[DFT-PBEsol] YTe2 in P4/nmm, #129: volume = 28 Å³/atom
[DFT-r2SCAN] Sr2W2O3N3 in R-3m: volume = 13 Å³/atom
[r2SCAN+rVV10] AsTe4I in P3m1: volume = 33 Å³/atom
[r2SCAN+rVV10] Cs2Se3 in Cmc21, #36: volume = 37 Å³/atom; vs experiment: volume 37.86 Å³/atom (diffraction)
[DFT-HSE06] Mg2SnAs2 in P-3m1, #164: volume = 24 Å³/atom
[DFT-PBEsol] Pd2AlSi in Fm-3m, #225: volume = 14 Å³/atom
[DFT-r2SCAN] IrOsO4 in I41md, #109: volume = 11 Å³/atom
[DFT-r2SCAN] NaTlF4 in I41/amd, #141: volume = 13 Å³/atom
[r2SCAN+rVV10] In2MoS2 in R3m, #160: volume = 22 Å³/atom
[DFT-r2SCAN] Na2PtH6 in Fm-3m, #225: volume = 11 Å³/atom
[r2SCAN+rVV10] K2Ru3Ge3 in P-6m2: volume = 24 Å³/atom
[r2SCAN+rVV10] SrPdAs in P213: volume = 24 Å³/atom
[r2SCAN+rVV10] YBiNb2O8 in C2, #5: volume = 13 Å³/atom
[DFT-PBE] NbBi4 in P4/mcc, #124: volume = 31 Å³/atom
[r2SCAN+rVV10] SnI3F in R3m, #160: volume = 38 Å³/atom
[DFT-r2SCAN] PdSnS in P213, #198: volume = 20 Å³/atom
[DFT-r2SCAN] Cs2BrClF2 in P4/mmm, #123: volume = 29 Å³/atom
[r2SCAN+rVV10] HgNbO3 in I41/amd, #141: volume = 15 Å³/atom
[DFT-r2SCAN] CaSnP2Se6 in P21, #4: volume = 26 Å³/atom
[r2SCAN+rVV10] Be2GeF6 in C2, #5: volume = 12 Å³/atom
[DFT-r2SCAN] BaAl2H2 in P-3m1: volume = 19 Å³/atom
[r2SCAN+D4] Si2SeCl2 in Cmcm: volume = 28 Å³/atom
[DFT-r2SCAN] TaIr in Pmma, #51: volume = 16 Å³/atom; vs experiment: volume 15.47 Å³/atom (diffraction)
[DFT-PBEsol] RuIr4PtBe4 in P4/mmm: volume = 11 Å³/atom